Simulation summary

compound	symmetry	system	lab value	functional	remark	result
ordered PbS0.5Se0.5	Pmmm	-	PbS0.5Se0.5 (alloy, Fm-3m): band gap 0.33 eV (300 K)	HSE06 hybrid DFT	-	theoretical widest gap near the Fermi level 0.777 eV; theoretical gap between filled and empty levels 0.777 eV
Ga2Te5	I4/m	-	Ga2Te5 (I4/m): smallest direct gap 1.36 eV (film, optical absorption corrected for scattering)	DD-r2SCANH	-	theoretical widest gap near the Fermi level 1.594 eV; theoretical gap between filled and empty levels 1.594 eV
Ga3In3PSb5	Cm	-	-	HSE06 hybrid DFT	-	theoretical widest gap near the Fermi level 0.467 eV; theoretical gap between filled and empty levels 0.467 eV
CuLa2LiO2S2	P-4m2	neutral point defect V_La, 32 atoms/cell	-	r2SCAN meta-GGA	doubtful: the moment doesn't fit the electron count, so bands are partly filled on this k-mesh	theoretical widest gap near the Fermi level 2.946 eV; theoretical gap between filled and empty levels 0.000 eV
ScO2	C2/m	point defect Lu_Sc, substitution level 1/8	-	WC	-	theoretical widest gap near the Fermi level 3.361 eV; theoretical gap between filled and empty levels 3.361 eV
UO2F2	-	sheet	-	HISS	-	theoretical widest gap near the Fermi level 6.451 eV; theoretical gap between filled and empty levels 6.451 eV
trigonal K2SiH6	-	neutral point defect V_K, 54 atoms/cell	-	HSE06 hybrid DFT	doubtful: the moment doesn't fit the electron count, so bands are partly filled on this k-mesh	theoretical widest gap near the Fermi level 2.706 eV; theoretical gap between filled and empty levels 0.000 eV; net spin moment of the cell 0.502 μB; largest spin moment on one atom 0.013 μB
Nb4AsP3	Pc	neutral P-on-As antisite, 32-atom cell	-	HSE06 hybrid DFT	-	theoretical widest gap near the Fermi level 0.321 eV
MgCa3O4	P4/mmm	-	-	r2SCAN meta-GGA	-	theoretical widest gap near the Fermi level 4.356 eV; theoretical gap between filled and empty levels 4.356 eV
orthorhombic MgSiN2	Pna2_1	point defect Sb_Mg, substitution level 1/8	undoped MgSiN2 (wurtzite-type superstructure, orthorhombic, Pna21): band gap 5.6 eV (powder, X-ray absorption and emission spectroscopy)	HSE06 hybrid DFT	-	theoretical widest gap near the Fermi level 1.206 eV; theoretical gap between filled and empty levels 1.190 eV; net spin moment of the cell 1 μB; largest spin moment on one atom 0.209 μB
delta′-SrSiO3	-	point defect H_O (site 3 of 6), substitution level 1/24	-	RS-DDH	doubtful	theoretical widest gap near the Fermi level 4.203 eV
BeNa2GeSe4	I-4	-	-	HSE06 hybrid DFT	-	theoretical widest gap near the Fermi level 2.983 eV; theoretical gap between filled and empty levels 2.983 eV
calcium titanate-type Al2MgO4	-	point defect Sb_Mg, substitution level 1/10	-	GW (G0W0 from r2SCAN)	-	theoretical widest gap near the Fermi level 2.959 eV; theoretical gap between filled and empty levels 2.833 eV
W2InKO8	P-3m1	neutral point defect O_i, 36 atoms/cell	-	HSE06 hybrid DFT	-	theoretical widest gap near the Fermi level 5.294 eV; theoretical gap between filled and empty levels 5.294 eV
Zn2Cd4S5Te	P1	point defect Sb_S (site 5 of 5), substitution level 1/10	-	B3LYP	doubtful	theoretical widest gap near the Fermi level 0.389 eV; net spin moment of the cell 0.999 μB; largest spin moment on one atom 0.331 μB
ordered Sn0.4Ge0.6S0.2Te0.8	Cm	-	-	sX-LDA	-	theoretical widest gap near the Fermi level 0.620 eV; theoretical gap between filled and empty levels 0.620 eV